Calculations on C7H10O5 in P21 (at 1.5 GPa) with GLLB-SC (remark: doubtful) yield a hole effective mass (harmonic mean over directions) of 6.616 m_0.

With DFT-r2SCAN, we obtain for Be2Cd3Se3Te2 in R3m, rhombohedral a hole effective mass (harmonic mean over directions) of 0.334 m_0.

With DFT-r2SCAN, we obtain for Na2Ta2Se3S in P3m1, trigonal ((0001) in-plane biaxial strain of +2%) a hole effective mass (harmonic mean over directions) of 0.654 m_0, a strain energy of 8.568 meV per atom and a mean in-plane normal stress in the tension-positive convention of 3.507 GPa.

With rev-vdW-DF2, we obtain for Te2Se in P63mc, hexagonal (remark: doubtful: the gap is so narrow that the bands may be inverted) a hole effective mass (harmonic mean over directions) of 0.224 m_0.

Calculations on Ga2STe2 in Imm2, orthorhombic ((100) in-plane biaxial strain of +1.5%) with DFT-r2SCAN yield a hole effective mass (harmonic mean over directions) of 0.445 m_0, a strain energy of 2.526 meV per atom and a mean in-plane normal stress in the tension-positive convention of 1.001 GPa.

Calculations on delafossite LaCuO2 (under biaxial strain of +1.6% in the (10-10) plane, other dimensions fixed) with DFT-r2SCAN (remark: doubtful) yield a hole effective mass (harmonic mean over directions) of 2.112 m_0.

Calculations on Al3N2As in Cmc21 (+0.75% biaxial strain in the (001) plane) with TM yield a hole effective mass (harmonic mean over directions) of 0.966 m_0, a strain energy of 1.373 meV per atom and a mean in-plane normal stress in the tension-positive convention of 2.275 GPa.

Calculations on Li8SnGeO8 in Amm2, orthorhombic (under +1.5% shear between [010] and [001]) with mBJ yield a hole effective mass (harmonic mean over directions) of 1.957 m_0.

Calculations on Sr2Pb4O4BrCl3 in P1, triclinic ((001) in-plane biaxial strain of -1%) with rev-vdW-DF2 yield a hole effective mass (harmonic mean over directions) of 2.802 m_0, a strain energy of 0.972 meV per atom and a mean in-plane normal stress in the tension-positive convention of -0.498 GPa.

Calculations on Pb2Mg6Se4Te3S in Fmm2, orthorhombic ((001) in-plane biaxial strain of -1%) with DFT-r2SCAN (remark: doubtful) yield a hole effective mass (harmonic mean over directions) of 2.023 m_0.

Calculations on HgZn3S4 in P3m1, trigonal ((0001) in-plane biaxial strain of +2%) with DFT-PBEsol yield a hole effective mass (harmonic mean over directions) of 0.368 m_0, a strain energy of 6.335 meV per atom and a mean in-plane normal stress in the tension-positive convention of 2.415 GPa.

Calculations on NaBaHgBi in F-43m, cubic ((111) in-plane biaxial strain of +0.5%) with vdW-DF-C09 (remark: doubtful) yield a hole effective mass (harmonic mean over directions) of 0.211 m_0.

Calculations on C26H34N4 in P-1 (at 3 GPa) with rVV10 (remark: doubtful: the cell isn't fully relaxed) yield a hole effective mass (harmonic mean over directions) of 1.184 m_0.

Calculations on Pb2Cd2SnSe5 in P-1, triclinic with DFT-PBEsol (remark: doubtful: the gap is so narrow that the bands may be inverted) yield a hole effective mass (harmonic mean over directions) of 0.325 m_0.

With DFT-PBEsol, we obtain for a 2D sheet of Zr3TeSeS4 a hole effective mass (harmonic mean over directions) of 0.218 m_0.

With revTPSS, we obtain for In2PbMo2O8 in R-3m, rhombohedral a hole effective mass (harmonic mean over directions) of 1.727 m_0.

With SCAN+rVV10, we obtain for BaSr2Sc2O6 in I4/mmm, tetragonal a hole effective mass (harmonic mean over directions) of 1.356 m_0.

With AM05, we obtain for B2 strontium sulfide (1.5 GPa) a hole effective mass (harmonic mean over directions) of 0.403 m_0.

Calculations on C3H6N6O5 in P21/c, monoclinic with rVV10 (remark: doubtful) yield a hole effective mass (harmonic mean over directions) of 7.826 m_0.

Calculations on AgCuAl2S4 in I-42m, tetragonal (20 GPa) with SOGGA yield a hole effective mass (harmonic mean over directions) of 0.517 m_0.

Calculations on CaIrO3-type Ga2O3 in Cmcm with DFT-r2SCAN yield a hole effective mass (harmonic mean over directions) of 1.231 m_0.

With DFT-PBEsol, we obtain for RbPbRhF6 in F-43m (remark: doubtful) a hole effective mass (harmonic mean over directions) of 5.161 m_0.

With GLLB-SC, we obtain for CdAs2 (cadmium diarsenide) in I4122, tetragonal ((100) in-plane biaxial strain of +0.8%) (remark: doubtful) a hole effective mass (harmonic mean over directions) of 0.210 m_0. In experiments on unstrained CdAs2 (I4122), the hole mass is 0.346 m_e (in the basal plane, cyclotron resonance).

With r²SCAN+rVV10, we obtain for BaRhO6I in P312 a hole effective mass (harmonic mean over directions) of 4.074 m_0.

Calculations on K2LiAgPbO4 in Cm, monoclinic (at the lattice parameters of K2NaLiPbO4) with DFT-PBEsol (remark: doubtful: the gap is so narrow that the bands may be inverted) yield a hole effective mass (harmonic mean over directions) of 4.665 m_0.

With DFT (LDA), we obtain for CTe2 (carbon ditelluride) in Pbcn, orthorhombic (under biaxial strain of +1.6% in the (001) plane, other dimensions fixed) (remark: doubtful) a hole effective mass (harmonic mean over directions) of 0.533 m_0.

With DFT-PBEsol, we obtain for Au2Al2SeS3 in C2, monoclinic (at the lattice parameters of Ag2Al2SeS3) (remark: doubtful) a hole effective mass (harmonic mean over directions) of 0.605 m_0.

Calculations on Cs2PbHgCl6 in Fm-3m, cubic (under uniaxial strain of -3.6% in the [111] direction) with MS2 yield a hole effective mass (harmonic mean over directions) of 0.479 m_0.

Calculations on FrLiHgS2 in I-4m2, tetragonal with DFT-PBEsol yield a hole effective mass (harmonic mean over directions) of 0.450 m_0, a G_VRH of 16.94 GPa, a Young's modulus (Voigt–Reuss–Hill average) of 42.46 GPa, an elastic constant C11 of 62.90 GPa and an elastic constant C12 of 11.63 GPa.

Calculations on CsMg2Ca2As3 in Pmmm, orthorhombic with DFT-PBEsol yield a hole effective mass (harmonic mean over directions) of 0.748 m_0.

With DFT-r2SCAN, we obtain for InBr2I in P63/mmc, hexagonal (remark: doubtful: it relaxed to a cell whose proportions differ from the given one's by over 8%) a hole effective mass (harmonic mean over directions) of 1.231 m_0, an elastic constant C11 of 7.94 GPa, an elastic constant C12 of 7.50 GPa, an elastic constant C13 of 14.39 GPa, an elastic constant C33 of 30.07 GPa and an elastic constant C44 of -2.50 GPa.

Calculations on MgPb3S3Se in R3m, rhombohedral with DFT-r2SCAN yield a hole effective mass (harmonic mean over directions) of 0.212 m_0.